Calculated properties

Crystal  Symmetry  Theory  Result  experiment
bixbyite-type ferric oxide  -  r2SCAN+U  largest atomic moment 3.97 μB; magnetisation 0.00 T; lead of parallel spins over the best other order -126 meV per magnetic atom  ordered moment = 3.65 μB (for Fe, 10 K, neutron powder diffraction); Fe2O3 (γ (maghemite)): saturation magnetisation = 0.503 T (0 K)
tetragonal Sn1 Tb2 Te1  I41/amd, no. 141  r2SCAN  bulk modulus 59 GPa  -
SrMgAg5  I-4m2  revTPSS  volume 20.1 Å³ per atom  -
Cu2InGaTe4  I-4  r2SCAN+rVV10  elongation of the equilibrium shape 1.12; flatness of the equilibrium shape 1; share of the equilibrium shape on its main form of face 51 %; mean surface energy of the equilibrium shape 0.51 J/m²; formation energy of a 5 nm particle -0.205 eV per atom; sphericity of the equilibrium shape 0.92  -